PBEsol gives tetragonal Co$_3$Fe (P4/mmm, No. 123) a cell length a of 2.459 Å, a unit-cell edge length c of 7.025 Å, a mass density of 9.094 g/cm^3, an average nearest-neighbour interatomic distance of 2.444 Å, a smallest first-neighbour distance of cobalt of 2.439 Å and a longest Co–neighbour distance in the first coordination sphere of 2.505 Å.

PET-OMat-S (machine-learned potential) predicts that tetragonal AlInN$_2$ (P4/mmm, No. 123) has a mean atomic volume of 11.0 Å³/atom.

MACE-MPA-0 (machine-learned potential) predicts that AgBGe (P63/mmc) (remark: doubtful: it relaxed to a cell whose proportions differ from the given one's by over 8%) has a bulk modulus of 112 GPa.

PBEsol predicts that orthorhombic Al$_3$As$_2$P (Imm2, No. 44) (ε_[010] = -0.5%, uniaxial) has a longest P–neighbour distance in the first coordination sphere of 2.390 Å and a mean transverse strain ε$_{trans}$ of 0.131 %.

Experiment gives GaN (P63mc) a band gap of 3.5 eV (wurtzite, 300 K). HSE06@PBE predicts that wurtzite GaN (P63mc) has a calculated direct gap E$_g$,dir of 3.198 eV.

Measurements on CrN (Fm-3m) find an ordered moment of 2.4 μB (for Cr, in the orthorhombic phase below the Néel point, by neutron diffraction). PBE gives rock-salt CrN (Fm-3m) (remark: not the ground state) an electronic density of states near the Fermi level (within about 0.2 eV) of 1.010 states/eV per atom, an average Fermi velocity of 2.225 10⁵ m/s, a spin polarization near the Fermi level of 75.74 % and a maximum site-projected spin moment of 2.598 Bohr magnetons.

PBE gives trigonal CdMgS$_4$Zn$_2$ (P3m1, No. 156) (remark: without LO-TO splitting) an ω$_{max}$(Γ) of 370 cm^-1.

PBEsol gives monoclinic Bi$_2$S$_3$Sb$_2$Te$_3$ (Cm, No. 8) a cell length a of 19.74 Å, a b of 4.128 Å, a unit-cell edge length c of 7.124 Å, a mass density of 6.576 g/cm^3, an average nearest-neighbour interatomic distance of 2.814 Å and a lattice angle β of the conventional cell of 97.18 deg.

PBE gives orthorhombic Co$_4$Fe$_2$MnNi$_5$ (Pmm2, No. 25) a cell length a of 3.534 Å, a b of 3.553 Å, a unit-cell edge length c of 10.67 Å, a mass density of 8.626 g/cm^3, an average nearest-neighbour interatomic distance of 2.494 Å and a smallest first-neighbour distance of nickel of 2.487 Å.

PBEsol predicts that trigonal SSeZn$_2$ (P3m1, No. 156) (biaxial ε$_∥$ = -1.5%, (0001) plane) has a cell length a of 3.826 Å, a unit-cell edge length c of 25.71 Å, a mass density of 4.927 g/cm^3, an average nearest-neighbour interatomic distance of 2.344 Å, a smallest first-neighbour distance of sulfur of 2.309 Å and a longest S–neighbour distance in the first coordination sphere of 2.336 Å.

In the lab, unstrained AgLa3S7Si (P63) shows a volume of 22.67 Å³/atom (293 K, diffraction). r²SCAN gives hexagonal AgLa$_3$S$_7$Si (P6$_3$, No. 173) (ε_[0001] = -2.25%, uniaxial) a mean atomic volume of 22.9 Å³/atom.

Measurements on AlN (phase not stated) find a static permittivity of 8.5 (ceramic, liquid-phase sintered). PBE+D3 gives B1 AlN a total (electronic + ionic) dielectric constant of 18.8.

WC predicts that Si2CGe (Pmm2) has an electronic density of states near the Fermi level (within about 0.2 eV) of 0.152 states/eV per atom and an average Fermi velocity of 4.994 10⁵ m/s.

PET-OMAD-S+D3(BJ) (machine-learned potential) predicts that orthorhombic AgCuS (Cmcm, No. 63) (biaxial ε$_∥$ = -2.4%, (010) plane) (remark: doubtful: it relaxed to a cell whose proportions differ from the given one's by over 8%) has a strain-induced change in total energy of 6.174 meV atom⁻¹ and a direction-averaged in-plane stress σ$_{ip}$ (positive for tension) of -2.525 GPa.

r²SCAN predicts that monoclinic CdIn$_2$Mg$_2$O$_8$Si (Cm, No. 8) (biaxial ε$_∥$ = +1.6%, (001) plane) has a calculated direct gap E$_g$,dir of 1.937 eV.

rev-vdW-DF2 gives Sn3SSe5 (P3m1) (on the lattice of Pt3SSe5) an average nearest-neighbour interatomic distance of 2.643 Å and an average distance from the Sn site to its 6 nearest neighbors of 2.648 Å.

PET-OMat-S (machine-learned potential) gives rhombohedral Fe$_3$Mn$_3$Pd (R3, No. 146) an enthalpy of formation of 0.08 eV per atom.

PBEsol0 gives trigonal CdPbS$_2$ (P3m1, No. 156) (at the lattice parameters of PbCdSe$_2$) a calculated direct gap E$_g$,dir of 2.962 eV.

PBE predicts that ZnAl (R-3m) (+2% biaxial strain in the (0001) plane) has a cell length a of 2.929 Å, a unit-cell edge length c of 13.09 Å, a mass density of 4.731 g/cm^3, an average nearest-neighbour interatomic distance of 2.760 Å, a smallest first-neighbour distance of zinc of 2.760 Å and a longest Zn–neighbour distance in the first coordination sphere of 2.929 Å.

As measured, unstrained GaInP2 (CuPt-ordered, R3m) has a band gap of 1.8 eV (298 K, spontaneously ordered sample, approximate value). HSE06@PBE gives CuPt-ordered GaInP$_2$ (R3m, No. 160) (biaxial ε$_∥$ = -2.4%, (10$\bar{1}$0) plane) a calculated direct gap E$_g$,dir of 1.244 eV.

PBE+U gives rhombohedral CdCo$_3$O$_4$ (R$\bar{3}$c, No. 167) a magnetic moment of 0.00 μ_B/atom.

PBE+D3 predicts that LiCaGaAs2 (P3m1) (-2.4% biaxial strain in the (0001) plane) has a calculated band gap of 0.00 eV.

PBE predicts that Cr9Os5Pt (Cmm2) has a maximum site-projected spin moment of 1.010 Bohr magnetons.

MACE-MPA-0 (machine-learned potential) gives monoclinic AuCoCu$_2$Sn$_4$ (P2/m, No. 10) (-3% (001) biaxial strain, out-of-plane dimension fixed) a strain-induced change in total energy of 22.45 meV atom⁻¹ and a direction-averaged in-plane stress σ$_{ip}$ (positive for tension) of -6.578 GPa.

PBE+D3(BJ) gives hcp Zn (ε_[0001] = +1%, uniaxial) (remark: doubtful) a strain-induced change in total energy of 0.704 meV atom⁻¹.

PBE predicts that monoclinic Fe$_3$Ni$_2$ (C2/m, No. 12) (-2.25% strain along [001], no Poisson relaxation) has an average nearest-neighbour interatomic distance of 2.412 Å, a smallest first-neighbour distance of iron of 2.412 Å and a longest Fe–neighbour distance in the first coordination sphere of 2.844 Å.

PBEsol gives cubic OSZr (P2$_1$3, No. 198) (biaxial ε$_∥$ = +2.25%, (001) plane) a harmonic mean of the directional hole effective masses of 0.654 m_e, a strain-induced change in total energy of 9.476 meV atom⁻¹ and a direction-averaged in-plane stress σ$_{ip}$ (positive for tension) of 4.518 GPa.

PET-OMat-S (machine-learned potential) predicts that orthorhombic N$_6$Nb$_2$Ti$_3$W (Cmmm, No. 65) has an enthalpy of formation of -1.15 eV per atom.

PBE+D3(BJ) predicts that orthorhombic S$_2$SiTi (Pmm2, No. 25) (ε_[100] = +1%, uniaxial) has a mean atomic volume of 16.5 Å³/atom.

PBEsol predicts that triclinic B$_2$Hg$_2$O$_5$ (P$\bar{1}$, No. 2) (at the lattice parameters of Cd$_2$B$_2$O$_5$) has a calculated band gap of 1.71 eV.

In experiments on Nb2O5 (phase not stated), the density is 4.47 g/cm³ (theoretical (fully dense)). PBE+D3(BJ) predicts that R-Nb$_2$O$_5$ (C2/m, No. 12) has a mass density of 4.478 g/cm^3, a cell length a of 12.94 Å, a b of 3.825 Å, a unit-cell edge length c of 3.983 Å and a lattice angle β of the conventional cell of 90.66 deg.

PBEsol predicts that monoclinic CuZr (Cm, No. 8) has an enthalpy of formation of -0.14 eV per atom.